{"compound": "In4GaAlP6", "space_group": "P3m1", "method": "PBE0", "theoretical minimum vertical band gap [eV]": 2.034}
{"compound": "tetragonal InAuSb2", "space_group": "P-4m2", "method": "PBE", "atomic volume [Å³/atom]": 33.8}
{"compound": "monoclinic KMnP2S7", "space_group": "C2", "method": "PET-OMat-S (machine-learned potential)", "atomic volume [Å³/atom]": 24.9}
{"compound": "monoclinic MnZnS2", "space_group": "Cm", "system": "+2% isotropic strain within the (010) plane", "method": "HSE06", "maximum site-projected spin moment [Bohr magnetons]": 4.371}
{"compound": "1T-CoTe2", "method": "LDA", "N(E_F) [states/eV per atom]": 0.519, "mean Fermi speed [10⁵ m/s]": 5.636}
{"compound": "NbW3TiN5", "space_group": "P3m1", "method": "PBE", "electronic density of states near the Fermi level (within about 0.2 eV) [states/eV per atom]": 0.461}
{"compound": "Mg2Cd4S3Te3", "space_group": "P3m1", "method": "PBE0@PBE", "theoretical E_gap [eV]": 1.76}
{"compound": "trigonal MgCdZnO3", "space_group": "P3m1", "system": "(0001) biaxial strain, ε_∥ = +1%, ε_⊥ = 0", "method": "r2SCAN", "E(ε) − E(0) [meV/atom]": 2.085, "average in-plane stress (tensile positive) [GPa]": 2.475}
{"compound": "trigonal Se", "space_group": "P3221", "measured": "smallest direct gap 1.95 eV (at an unstated temperature)", "method": "PBE+D3(BJ)", "theoretical minimum vertical band gap [eV]": 0.511}
{"compound": "rhombohedral SiGe", "space_group": "R-3m", "system": "-1% [11-20] uniaxial strain", "measured": "Si0.5Ge0.5 (diamond-type random alloy, Fd-3m): highest zone-centre phonon 490 cm⁻¹ (film, 300 K, Raman scattering)", "method": "PBE", "remark": "without LO-TO splitting", "highest Γ-point phonon frequency [cm^-1]": 459}
{"compound": "hcp Ni", "measured": "Ni (Fm-3m): volume 10.94 Å³/atom (293 K, diffraction)", "method": "PBE", "atomic volume [Å³/atom]": 10.9}
{"compound": "hexagonal Mo3AlC2", "space_group": "P63/mmc", "method": "r2SCAN+rVV10", "remark": "doubtful: it includes the strain energy of another functional's geometry", "formation enthalpy [eV per atom]": -0.07}
{"compound": "ScAlO3", "space_group": "R-3c", "method": "PBE0", "theoretical E_gap [eV]": 6.55}
{"compound": "HfSiO4", "space_group": "Ima2", "system": "at 3 GPa", "measured": "HfSiO4 (amorphous) at ambient pressure: band gap 6.0 eV", "method": "PBEsol", "theoretical E_gap [eV]": 4.64}
{"compound": "rhombohedral Sc2InGaO6", "space_group": "R3", "system": "-3% [0001] uniaxial strain", "method": "PBEsol", "electron band mass [m₀]": 0.39}
{"compound": "GaS", "system": "two-dimensional crystal, strained +2.4% along both in-plane axes", "method": "WC", "E_vac − E_CBM [eV]": 4.04}
{"compound": "orthorhombic CdHg2Te3", "space_group": "Imm2", "system": "-3% isotropic strain within the (010) plane", "method": "PBEsol", "atomic volume [Å³/atom]": 33.4}
{"compound": "rhombohedral CeZr", "space_group": "R-3m", "method": "TPSS", "formation enthalpy [eV per atom]": 0.14}
{"compound": "FeNi2", "space_group": "Fd-3m", "method": "MACE-MPA-0 (machine-learned potential)", "formation enthalpy [eV per atom]": 0.11}
{"compound": "orthorhombic BaCaTi2O6", "space_group": "Amm2", "method": "PBEsol", "calculated density [g/cm3]": 5.049, "nearest-neighbor distance averaged over all atoms [Å]": 2.024, "lattice parameter a [Å]": 7.782, "cell length b [Å]": 5.561, "cell parameter along the c axis [Å]": 5.611, "average distance from the Ca site to its 12 nearest neighbors [Å]": 2.747}
{"compound": "orthorhombic ZrSi", "space_group": "Cmmm", "system": "in the TiSi lattice", "method": "rSCAN", "electronic density of states near the Fermi level (within about 0.2 eV) [states/eV per atom]": 0.331}
{"compound": "α-Ga2O3", "space_group": "R-3c", "system": "on the lattice of V2O3", "method": "PBEsol", "nearest-neighbor distance averaged over all atoms [Å]": 1.903, "average distance from the Ga site to its 6 nearest neighbors [Å]": 1.981}
{"compound": "rhombohedral Bi4S3Te3", "space_group": "R3m", "system": "-0.5% isotropic strain within the (0001) plane", "method": "PBE+D3(BJ)", "atomic volume [Å³/atom]": 29.1}
{"compound": "alpha-LiAlO2", "space_group": "R-3m", "system": "pressure: 6 GPa", "method": "LDA (VWN)", "theoretical E_gap [eV]": 6.52}